{"compound": "Sn2Si4C3Ge3", "space_group": "P3m1", "system": "+1.6% uniaxial strain along [1-100], other dimensions held", "method": "rev-vdW-DF2", "electronic DOS in a window of about ±0.4 eV centered on the Fermi energy [states/eV per atom]": 0.174, "strain energy [meV/atom]": 2.336, "uniaxial stress (tension positive) [GPa]": 2.598}
{"compound": "CdZn3S4", "space_group": "P3m1", "system": "+2.4% uniaxial strain along [0001], other dimensions held", "method": "PBE", "remark": "without LO-TO splitting", "top zone-centre optical mode [cm^-1]": 311}
{"compound": "rhombohedral NaAgClBr", "space_group": "R3m", "system": "(0001) biaxial strain, ε = +2%", "method": "PBE+D3", "frequency of the lowest Γ-point optical mode (negative values denote imaginary frequencies) [cm^-1]": 64.40}
{"compound": "Sc6InAlN8", "space_group": "P-42m", "method": "PET-OMAD-S (machine-learned potential)", "c44 [GPa]": 66.67, "Poisson's ratio (Hill)": 0.354, "longitudinal sound velocity vl (polycrystalline) [km/s]": 7.287, "transverse elastic wave velocity in the polycrystal [km/s]": 3.467, "Debye temperature from elastic wave velocities [K]": 483.9}
{"compound": "NaCl (sodium chloride)", "system": "+3% strain along [111], no Poisson relaxation", "method": "PBE+D3", "static dielectric constant": 7, "experiment": "unstrained NaCl (Fm-3m): static permittivity 5.9"}
{"compound": "AlB3N4", "space_group": "Pmm2", "system": "at 3 GPa", "method": "PBE+D3(BJ)", "unit-cell parameter a [Å]": 2.631, "unit-cell edge length b [Å]": 5.985, "lattice parameter c [Å]": 4.696, "crystal density [g/cm3]": 2.592, "mean nearest-neighbour distance [Å]": 1.496, "minimum first-shell distance around N [Å]": 1.363}
{"compound": "SnNb₂S₆", "system": "two-dimensional (2D) nanosheet", "method": "PBE", "work function Φ [eV]": 5.5}
{"compound": "trigonal CsSbP₂O₈", "space_group": "P3̄", "method": "PBEsol", "harmonic mean of the directional hole effective masses [m0]": 2.318}
{"compound": "orthorhombic PtNiSi₂", "space_group": "Pmn2₁", "system": "(100) biaxial strain, ε = -0.8%", "method": "PBE", "average volume per atom [Å³/atom]": 14}
{"compound": "Co3NiGe2", "space_group": "Pm", "system": "+3% shear strain between [100] and [010]", "method": "PBEsol", "electronic DOS in a window of about ±0.4 eV centered on the Fermi energy [states/eV per atom]": 0.944, "spin polarisation near the Fermi level [%]": -24.20, "maximum spin magnetic moment on a single atom [μ_B]": 0.650, "strain energy [meV/atom]": 2.769, "shear stress component [GPa]": 2.607}
{"compound": "Li2CuTeS3I", "space_group": "Cm", "system": "-1% biaxial strain in the (010) plane", "method": "PBE", "average volume per atom [Å³/atom]": 24}
{"compound": "BaAlGeH", "space_group": "P3m1", "system": "-2.25% uniaxial strain along [0001]", "method": "PBEsol", "strain energy [meV/atom]": 1.879, "uniaxial stress (tension positive) [GPa]": -1.224}